Calculated properties

Formula	Space group	Functional	Remark	Result	experiment
TlPb₂MnCl₈	P2/m	HSE06 hybrid DFT	-	calculated minimum direct band gap 0.89 eV; calculated SOC-corrected band gap 0.57 eV	-
Cs₂KPaF₈	I-4m2	HSE06 hybrid DFT	-	calculated minimum direct band gap 6.73 eV; calculated SOC-corrected band gap 6.52 eV; calculated E_g^dir (with SOC) 6.52 eV	-
Ca₆ThTe₈	Fm-3m	r²SCAN+rVV10	-	calculated minimum direct band gap 1.80 eV; calculated SOC-corrected band gap 1.51 eV	-
NaTlS₂	R-3m	HSE06 hybrid DFT	-	calculated minimum direct band gap 1.72 eV; calculated SOC-corrected band gap 1.53 eV; calculated E_g^dir (with SOC) 1.72 eV	-
KCaLaCl₆	P-31c	HSE06 hybrid DFT	-	calculated minimum direct band gap 6.66 eV; calculated SOC-corrected band gap 6.50 eV	-
KTlIn₂Te₄	I422	HSE06 hybrid DFT	-	calculated minimum direct band gap 2.02 eV; calculated SOC-corrected band gap 1.61 eV; calculated E_g^dir (with SOC) 1.71 eV	-
Rb₃ErAc₂Se₆	C2/m	HSE06 hybrid DFT	4f levels left out	calculated minimum direct band gap 3.35 eV	-
NiAl₂Se₄	R-3m	HSE06 hybrid DFT	-	calculated minimum direct band gap 2.16 eV	-
AgHgPS₃	Cc	r2SCAN meta-GGA	-	calculated minimum direct band gap 1.60 eV; calculated SOC-corrected band gap 1.43 eV	-
chromium tantalate	I4₁md	GW (G0W0 from r²SCAN)	-	calculated minimum direct band gap 3.44 eV; calculated SOC-corrected band gap 3.40 eV; VBM quasiparticle weight Z 0.71; QP renormalization factor Z_CBM 0.75	CrTaO4 (alloy, P42/mnm): band gap 2.82 eV (UV-vis diffuse reflectance)
GdHIBr	P63mc	HSE06 hybrid DFT	-	calculated minimum direct band gap 4.21 eV; calculated SOC-corrected band gap 3.74 eV	-
SrCaPI	R3m	HSE06 hybrid DFT	-	calculated minimum direct band gap 2.53 eV; calculated SOC-corrected band gap 2.27 eV; calculated E_g^dir (with SOC) 2.53 eV	-
Ca₂PbSe₃	Immm	HSE06 hybrid DFT	-	calculated minimum direct band gap 2.53 eV; calculated SOC-corrected band gap 2.00 eV; calculated E_g^dir (with SOC) 2.00 eV	-
FeVO4	Cmcm	r²SCAN+U	-	calculated minimum direct band gap 2.42 eV	FeVO4 (P-1): optical gap 2.1 eV
Na3Y3NpS8	R-3m	HSE06 hybrid DFT	-	calculated minimum direct band gap 3.08 eV	-
C₅H₄INO	Pna2₁	HSE06 hybrid DFT	-	calculated minimum direct band gap 4.32 eV; calculated SOC-corrected band gap 4.26 eV; calculated E_g^dir (with SOC) 4.29 eV	-